{"formula": "Ba2Ge", "sg": "P-62m, hexagonal", "xc": "DFT (r2SCAN)", "theoretical bandgap [eV]": 0.0}
{"formula": "FeGeS2", "sg": "C222, orthorhombic", "xc": "r2SCAN+rVV10", "theoretical bandgap [eV]": 0.4}
{"formula": "2D layered perovskite Cs3Sb2I9", "xc": "an optimally tuned hybrid with spin-orbit coupling", "theoretical bandgap [eV]": 2.3, "experimental value": "band gap = 2.04 eV (2D layered, approximate)"}
{"formula": "Na2CdZnBr4", "sg": "I-42m, tetragonal", "xc": "GW (G0W0 from HSE06)", "theoretical bandgap [eV]": 4.2}
{"formula": "NaScTe2", "sg": "P-3m1, trigonal", "xc": "DFT (r2SCAN)", "theoretical bandgap [eV]": 1.0, "experimental value": "NaScTe2 (R-3m): band gap = 1.2 eV (powder, optical absorption)"}
{"formula": "NiCoMnMo4B7N7S8Cl6", "sg": "P3, trigonal", "xc": "hybrid DFT (HSE06)", "theoretical bandgap [eV]": 1.5}
{"formula": "Nb3GaGe", "sg": "Pmc21, orthorhombic", "xc": "DFT (r2SCAN)", "theoretical bandgap [eV]": 0.0}
{"formula": "AlBO3", "sg": "Pbcn, orthorhombic", "xc": "hybrid DFT (HSE06)", "theoretical bandgap [eV]": 8.0}
{"formula": "Hf8N7", "sg": "P-3m1", "xc": "DFT (r2SCAN)", "theoretical bandgap [eV]": 0.0}
{"formula": "CaCu5-type ThNi5", "xc": "DFT (r2SCAN)", "theoretical bandgap [eV]": 0.0, "experimental value": "band gap = 0 eV (Haucke compound, a metal, no gap)"}
{"formula": "SrZrO3", "sg": "Pnma, orthorhombic", "xc": "DD-r2SCANH with spin-orbit coupling", "theoretical bandgap [eV]": 6.3}
{"formula": "TaN2", "sg": "C2/m, monoclinic", "xc": "DFT (r2SCAN)", "theoretical bandgap [eV]": 1.8}
{"formula": "MgSn24S53", "sg": "Cm, monoclinic", "xc": "hybrid DFT (HSE06)", "theoretical bandgap [eV]": 1.9}
{"formula": "CdZn2CrN4", "sg": "I-4", "xc": "hybrid DFT (HSE06)", "theoretical bandgap [eV]": 1.4}
{"formula": "BiInTe2", "sg": "R-3m, rhombohedral", "xc": "r2SCAN+rVV10", "remark": "without spin-orbit coupling", "theoretical bandgap [eV]": 0.0}
{"formula": "Mg2TiNbO5N", "sg": "P1, triclinic", "xc": "hybrid DFT (HSE06)", "theoretical bandgap [eV]": 4.3}